Simulation summary

At the PBEsol level, NbTa3Co7Cu (No. 156) shows a volume of 12 Å³/atom. At the MS-PBEl level, RbCo2Se2 (No. 139) (on the lattice of CsCo2Se2) (remark: doubtful: it relaxed to a cell whose proportions differ from the given one's by over 8%) shows a magnetic moment per atom of 1.0 μB/atom. At the PBEsol level, Pb3ZnTe4 (No. 166) shows a volume of 30 Å³/atom. At the LDA level, Rh2CoBi (I4/mmm) (spins 120° spiral) shows a magnetic moment per atom of 0.0 μB/atom. According to MACE-MPA-0 (machine-learned potential), LiLuCl4 (No. 88) (+2.4% biaxial strain in the (100) plane, other dimensions held) has an elastic strain energy of 6.901 meV per atom and an average in-plane normal stress (+ tensile, − compressive) of 1.891 GPa. According to HSE06, Sr2InBi5 (No. 65) (+6.75% shear strain between [100] and [010]) has a calculated bandgap of 0.0 eV. At the revPBE0 level, ordered In0.4Ga0.6As (No. 44) (+1% biaxial strain in the (001) plane) shows a calculated bandgap of 1.3 eV. As measured, In0.4Ga0.6As (alloy, F-43m) has a band gap of 0.9 eV (polycrystal, direct, n-type, extrapolated to 0 K, optical absorption). According to rVV10, C13H6F3I2N (No. 19) (at 4 GPa) (remark: doubtful: the cell isn't fully relaxed) has a volume of 11 Å³/atom. Experimentally, C13H6F3I2N (P212121) at ambient pressure has a volume of 13.91 Å³/atom (120 K, diffraction). According to BLYP, Ca8InN4 (No. 166) has a formation energy per atom of -1.0 eV atom⁻¹. At the PBEsol level, FeNi5 (Pmmm) shows a longest Fe–neighbour distance in the first coordination sphere of 2.463 Å. According to PBEsol, BaGa2B2O7 (No. 63) (-3% biaxial strain in the (001) plane) has a volume of 12 Å³/atom. As measured, unstrained BaGa2B2O7 (Cmcm) has a volume of 12.36 Å³/atom (diffraction). According to PET-OMat-S (machine-learned potential), Ta4BC (P4/mbm) has a VRH shear modulus G of 158.4 GPa, a polycrystalline Young's modulus (Hill) of 395.5 GPa, an elastic modulus C11 of 503.5 GPa, an elastic modulus C12 of 117.8 GPa, an elastic modulus C13 of 165.0 GPa and an elastic modulus C33 of 451.4 GPa.